First-principles data

| Crystal | Space group | System | expt. | Theory | Remark | Conduction band minimum below the vacuum level [eV] |
|---|---|---|---|---|---|---|
| SnMoO5 | P21/m | isolated sheet, 1 ML | - | rev-vdW-DF2 | - | 5.99 |
| hexagonal CdTe | P63mc | (10-10) face, 11.8 Å slab | CdTe (F-43m): electron affinity = 4.28 eV (p-type) | HSE06@PBE | - | 3.58 |
| MoWS2Te2 | - | isolated sheet | - | DFT-PBEsol | doubtful | 4.74 |
| In2AlP2As | P3m1 | (11-20) face, 8.3 Å slab | - | HSE06@PBE | - | 3.69 |
| In4Ga2Se5S | Cm | isolated sheet, 2L | - | PBE+D3(BJ) | doubtful | 4.44 |
| rock-salt SrO | Fm-3m | (001) face, 7.8 Å slab | SrO (Fm-3m): electron affinity = 1 eV | DFT-PBE | - | 1.26 |
| Zn2SiO4 phase II | - | (110) face, 5.0 Å slab | - | DFT-PBE | - | 4.83 |
| Mo4Se7S | - | point defect Va_Se^× (site 1 of 3) in a sheet, supercell size: 36 atoms | - | DFT-HSE06 | doubtful | 4.11 |
| SnZnTe2 | R3m | isolated sheet, 1 ML | - | DFT (LDA) | doubtful | 4.06 |
| zinc-blende ZnS | F-43m | (110) face, 7.6 Å slab | electron affinity = 3.8 eV ((110) face, photoemission ionisation energy minus band gap) | DFT-PBEsol | - | 3.57 |
| ScYN2 | P4/mmm | (110) face, 9.4 Å slab | - | DFT-PBE | - | 3.03 |
| Li3Al2GaO6 | C2/m | (010) surface, 4.3 Å film | - | DFT-r2SCAN | - | 2.58 |
| Pb5SeTe4 | C2/m | (100) face, 6.6 Å slab | - | DFT-PBE | - | 3.91 |
| SnSiC2 | R3m | (11-20) face, 8.3 Å slab | - | DFT-PBEsol | - | 4.73 |
| LiBiO3 | R-3c | (11-20) surface, 8.2 Å film | - | DFT-PBE | - | 7.03 |
| CsCl-type CsI | - | (110) face, 12.7 Å slab | CsI (Pm-3m): electron affinity = 0.1 eV | DFT-PBEsol | - | 1.49 |
| In4AlGa3Se4Te4 | - | isolated sheet | - | DFT-PBE | doubtful | 4.53 |
| ZnCl2 | I-42d | (110) face, 8.3 Å slab | - | DFT-PBE | - | 4.01 |
| AgCuCl2 | P3m1 | (11-20) face, 3.9 Å slab | - | DFT-HSE06 | - | 3.25 |
| zinc-blende HgS | - | (110) face, 10.4 Å slab | - | PW91 | - | 4.81 |
| AlNO4 | P21 | (100) face, 11.6 Å slab | - | DFT-PBEsol | - | 5.32 |
| SiAs | - | isolated sheet | - | DFT-r2SCAN | - | 3.69 |
| RbO | Immm | (100) face, 10.4 Å slab | - | TPSS | - | 0.90 |
| Ag2O3 | Fdd2 | (010) face, 9.6 Å slab | - | DFT-PBEsol | - | 6.45 |